Computed values

At the DFT-PBE level, ordered InP₀.₄As₀.₆ [Imm2, no. 44] (-1% (010) biaxial strain) shows a maximum first-shell In–neighbour separation r_max of 2.670 angstrom and a relative change in the (010) interplanar spacing of 0.685 %.
At the LAK level, TaNb2P3 [I4/mmm] shows an electronic DOS in a window of about ±0.2 eV centered on the Fermi energy of 0.722 states/eV per atom.
At the DFT-PBE level, ordered CdSe₀.₅Te₀.₅ [P3m1, no. 156] (under biaxial strain of +3% in the (0001) plane, other dimensions fixed) shows a wavenumber of the lowest-lying optical phonon at the Brillouin zone centre (negative if imaginary) of 31.72 cm⁻¹.
According to PBE+U, Cu4 Ga3 O8 Sc1 [P-3m1, no. 164] has a calculated Eg of 1.22 eV.
At the DFT-PBEsol level, a 2D sheet of Bi1 S1 Sc1 Te2 (ε_biax = +3% in plane) shows a calculated Eg of 0.81 eV.
At the DFT-PBE level, tetragonal hafnium oxide (remark: doubtful: it includes the strain energy of another functional's geometry) shows an E − E(Pca21) of 23.79 meV/atom.
At the DFT-PBE level, C1 Ga1 Si1 V1 [P3m1, no. 156] shows an atomic volume of 15.4 Å3/atom.
According to MACE-MPA-0 (machine-learned potential), Fe6Co6PtNi [P4mm] (+3% uniaxial strain along [100]) has an atomic volume of 12.0 Å3/atom.
According to PBE+D4, wurtzite aluminum antimonide [P6₃mc, no. 186] (+2.4% (0001) biaxial strain) has an atomic volume of 30.2 Å3/atom. Experimentally, unstrained AlSb (F-43m) has a volume of 28.86 Å³/atom (diffraction).
According to DFT (r2SCAN), ordered Sn₀.₅Ge₀.₅ [I-4m2, no. 119] (+0.8% (001) biaxial strain) has a relative change in the (001) interplanar spacing of -0.700 %.
According to PBE+D3(BJ), γ-HAlO₂ [Cmc2₁, no. 36] (-0.8% (010) biaxial strain) has an electron band mass of 0.43 m_e.
At the hybrid DFT (HSE06) level, Ba1 O3 V1 [Pm-3m, no. 221] shows a maximum spin magnetic moment on a single atom of 1.153 Bohr magnetons.
According to rev-vdW-DF2, S7 Se1 Sn3 Ta1 [P3m1, no. 156] has an electronic DOS in a window of about ±0.4 eV centered on the Fermi energy of 0.214 states/eV per atom.
At the DFT-PBEsol level, BST50 [P4/mmm, no. 123] (keeping the BaSrHf₂O₆ lattice) shows a nearest-neighbor distance averaged over all atoms of 2.217 angstrom and an average distance from the Ti site to its 6 nearest neighbors of 2.063 angstrom.
According to AM05, Hf1 Mo1 Si6 Ta1 [P2, no. 3] (+2.4% (100) biaxial strain) has an electronic DOS in a window of about ±0.2 eV centered on the Fermi energy of 0.310 states/eV per atom.
At the DFT-PBEsol level, WGeSi [Pm] shows an electronic DOS in a window of about ±0.4 eV centered on the Fermi energy of 0.210 states/eV per atom.
According to PW91, Fe3 Ni1 P4 [Pm, no. 6] has an electronic DOS in a window of about ±0.2 eV centered on the Fermi energy of 0.364 states/eV per atom.
At the DFT (LDA) level, δ-MoN [P63mc] (+2.25% biaxial strain in the (0001) plane, other dimensions held) shows an electronic DOS in a window of about ±0.4 eV centered on the Fermi energy of 0.393 states/eV per atom, a strain energy per atom of 23.72 meV/atom and an average in-plane stress (tensile positive) of 16.52 GPa.
At the PET-OMAD-S (machine-learned potential) level, Mo1 N2 Ta1 [P-3m1, no. 164] (under biaxial strain of +1.6% in the (10-10) plane, other dimensions fixed) shows a strain energy per atom of 13.33 meV/atom and an average in-plane stress (tensile positive) of 12.66 GPa.
At the revPBE level, Co3 Ir1 Si4 [R3, no. 146] (under +4.5% shear between [0001] and [1-100]) shows a calculated Eg of 0.00 eV.
At the DFT-PBEsol level, Ba1 S6 Sr1 Zr2 [P-6m2, no. 187] (at 1 GPa) shows an a-axis lattice constant of 6.662 angstrom, a c of 6.093 angstrom, a volumetric mass density of 4.253 g/cm^3, a nearest-neighbor distance averaged over all atoms of 2.690 angstrom, a minimum first-shell coordination distance d_min of S of 2.529 angstrom and a maximum first-shell S–neighbour separation r_max of 2.529 angstrom.
According to DFT (r2SCAN), a 2D sheet of vanadium diselenide (keeping the VS₂ lattice) (remark: without LO-TO splitting) has a highest optical phonon frequency at Γ of 394 cm⁻¹.
According to PBE+D3(BJ), Mg1 O2 Sn1 [P4mm, no. 99] (at 6 GPa) has an atomic volume of 14.5 Å3/atom.
According to PBE+D3(BJ), Re1 S3 Se1 Sn1 [P3m1, no. 156] ([0001] axis strained uniaxially by +2.4%) has an average Poisson strain of -0.187 %.
At the SCAN level, Ni1 Pd1 Si1 [F-43m, no. 216] (keeping the PtPdSi lattice) shows an electronic DOS in a window of about ±0.2 eV centered on the Fermi energy of 0.555 states/eV per atom, a Fermi-surface average of vF of 5.469 10⁵ m/s, a spin polarization near the Fermi level of 15.60 % and a maximum spin magnetic moment on a single atom of 0.225 Bohr magnetons.
At the DFT (LDA) level, Hf1 Se1 Te1 [P3m1, no. 156] shows an atomic volume of 25.7 Å3/atom.
At the WC level, B2 FeCo [Pm-3m] shows an electronic DOS in a window of about ±0.2 eV centered on the Fermi energy of 0.802 states/eV per atom, a Fermi-surface average of vF of 3.335 10⁵ m/s, a spin polarization near the Fermi level of -63.51 % and a maximum spin magnetic moment on a single atom of 2.784 Bohr magnetons. Measurements on FeCo (Pm-3m) find an ordered moment of 3 μB (B2, for Fe, ordered alloy, approximate value, polarised neutron diffraction).
According to MS2, ordered Sn₀.₁₂₅Ge₀.₁₂₅Si₀.₇₅ [Cm, no. 8] (Cm ordering, 50% unlike pairs) (remark: doubtful: it includes the strain energy of another functional's geometry) has an E − E(P-42m ordering) of -4.383 meV/atom.
At the revPBE level, WMoN2 [P3m1] (at 4 GPa) shows an atomic volume of 10.2 Å3/atom.
At the DFT-PBE level, Mg1 O6 Zn5 [P31m, no. 157] shows an atomic volume of 12.4 Å3/atom.
At the DFT-PBE level, MgCdF4 [Cmmm] (+0.5% biaxial strain in the (001) plane) shows a strain energy per atom of 0.315 meV/atom and an average in-plane stress (tensile positive) of 0.745 GPa.
At the DFT (LDA) level, Nb1 O6 Pb2 Ru1 [P4/mmm, no. 123] shows an electronic DOS in a window of about ±0.2 eV centered on the Fermi energy of 0.371 states/eV per atom, a spin polarization near the Fermi level of -22.37 % and a maximum spin magnetic moment on a single atom of 0.660 Bohr magnetons.